Compound, Symmetry, System, Functional, Remark, Result, experiment
F3GaV, #221, -, PBEsol+SOC, -, magnetic moment per atom 0.00 μB/atom, -
Y2SnMoO8, I-4, -, GGA-PBEsol, -, C33 210.0 GPa; C44 28.28 GPa; VRH Poisson's ratio 0.396; polycrystalline longitudinal sound velocity 5.499 km s⁻¹; S-wave velocity of the polycrystalline material 2.279 km s⁻¹; Debye temperature from elastic wave velocities 332.7 K, -
C8Lu, #191, -, GGA-PBEsol, -, density of states within about 0.2 eV of the Fermi energy 0.187 states/eV per atom; Hill-averaged shear modulus GH 114.5 GPa; Young's modulus (Voigt–Reuss–Hill average) 287.9 GPa; C11 796.0 GPa; C12 118.8 GPa; C13 50.83 GPa, -
Sr2InTaO6, C2/m, -, GGA-PBEsol, -, volume 13.3 Å³/atom, volume = 13.61 Å³/atom (diffraction)
CaCd2PdPt, Cmcm, on the lattice of CaMg2PdPt, PET-MAD-S 1.6 (machine-learned potential), -, wavenumber of the lowest-lying optical phonon at the Brillouin zone centre (negative if imaginary) 22.88 cm^-1, -
BaO6SrTeZn, #8, -, SG4, doubtful: it includes the strain energy of another functional's geometry, "E_mix (ref. Sr2ZnTeO6 and Ba2ZnTeO6, both C2/m) 10.37 meV/atom", -
NiSiO3 (nickel metasilicate), #161, -, HSE, -, volume 8.4 Å³/atom, -
NbMo3, P4/mmm, -, GGA-PBEsol, doubtful, mean magnitude of the group velocity on the Fermi surface 6.766 10⁵ m/s, -